Task: estimate the PBEsol result for NaCuI6 (space group P-1).
Answer: volume 39.0 Å³ per atom

Q: What does r2SCAN give for SnGeSi6 (space group C2) (C2 order)?
A: The volume is 22.0 Å³ per atom.

Task: estimate the r2SCAN result for Ga3In2As2Sb3 (space group R3m) (+0.8% (0001) biaxial strain).
Answer: volume 29.2 Å³ per atom

Task: estimate the r2SCAN result for AgPtF6 (space group R-3) (+2% uniaxial strain parallel to [1-100]).
Answer: volume 13.7 Å³ per atom

Q: What does r2SCAN give for Pd2HfTe3Se3 (space group P3m1)?
A: The volume is 25.8 Å³ per atom.

Q: What does r2SCAN give for ZnHg2CdTe4 (space group I-4) (-0.8% (001) biaxial strain)?
A: The volume is 33.4 Å³ per atom.

Q: What does LDA give for ZrTaAu8 (space group Cmmm)?
A: The volume is 17.0 Å³ per atom.

Q: What does PET-OMat-S (machine-learned potential) give for AlGaBSb3 (space group Cc) (P1 configuration, 71% heteroatomic pairs)?
A: The volume is 25.7 Å³ per atom.

Q: What does r²SCAN+rVV10 give for NiVCl4I2 (space group C2/m)?
A: The volume is 26.7 Å³ per atom.

Task: estimate the BEEF-vdW result for CdAuSb (space group P213).
Answer: volume 26.5 Å³ per atom

Task: estimate the rev-vdW-DF2 result for Al3B3N5Sb (space group Cm).
Answer: volume 14.9 Å³ per atom

Q: What does PBEsol give for LiKRbP (space group P63mc)?
A: The volume is 30.1 Å³ per atom.

Task: estimate the Hartree-Fock result for WHgO4 (space group I41/a).
Answer: volume 13.8 Å³ per atom
In experiments on WHgO4 (C2/c), the volume is 13.47 Å³/atom (295 K, diffraction).

Q: What does PBEsol give for GaInSe2 (space group P42/m)?
A: The volume is 34.8 Å³ per atom.

Q: What does r2SCAN give for Sr2B2SiO7 (space group P-421m)?
A: The volume is 11.2 Å³ per atom.

Task: estimate the HSE06 result for In2Al4As3P3 (space group P3m1).
Answer: volume 23.3 Å³ per atom

Task: estimate the PBEsol result for Ti5RuFe4 (space group P4/mmm).
Answer: volume 12.7 Å³ per atom

Q: What does MACE-MPA-0 (machine-learned potential) give for Mg2SSe (space group I41/amd)?
A: The volume is 19.3 Å³ per atom.

Q: What does PBEsol give for chalcopyrite ZnSiAs2?
A: The volume is 21.4 Å³ per atom.

Q: What does rev-vdW-DF2 give for octahydridosilsesquioxane (Si2O3H2) (space group R-3)?
A: The volume is 12.4 Å³ per atom.
Experiment gives it a volume of 12.80 Å³/atom (29 K, diffraction).

Task: estimate the r2SCAN result for Al3RhNi2 (space group P3m1).
Answer: volume 13.1 Å³ per atom

Q: What does r2SCAN give for Cu2ScHfSi2 (space group P21/m)?
A: The volume is 15.3 Å³ per atom.

Q: What does PBEsol give for Lu6TeO12 (space group R-3)?
A: The volume is 12.7 Å³ per atom.

Task: estimate the PET-MAD-S 1.6 (machine-learned potential) result for Zn4SSe3 (space group Pm).
Answer: volume 22.0 Å³ per atom

Task: estimate the PET-OMAD-S (machine-learned potential) result for AlCuSe2 (space group Pmm2).
Answer: volume 21.3 Å³ per atom
In experiments on AlCuSe2 (I-42d), the volume is 21.54 Å³/atom (diffraction).

Task: estimate the PBEsol result for Pb3Si13 (space group R3m) (+1.5% uniaxial strain parallel to [0001]).
Answer: volume 23.2 Å³ per atom

Task: estimate the r2SCAN result for NiFeYBaO5 (space group P4mm).
Answer: volume 12.7 Å³ per atom

Q: What does PBEsol give for CaCoNiSi2 (space group I-4m2)?
A: The volume is 14.6 Å³ per atom.

Q: What does PBEsol give for La5InSe4 (space group I4/m) (-1% uniaxial strain along [110])?
A: The volume is 28.5 Å³ per atom.

Task: estimate the PET-OMAD-S (machine-learned potential) result for In4Ag5 (space group I4/mmm).
Answer: volume 19.3 Å³ per atom

Q: What does MACE-MPA-0 (machine-learned potential) give for Nb2HfP (space group Cmcm)?
A: The volume is 17.2 Å³ per atom.

Task: estimate the r2SCAN result for Ir6MoNb (space group P-6m2).
Answer: volume 14.7 Å³ per atom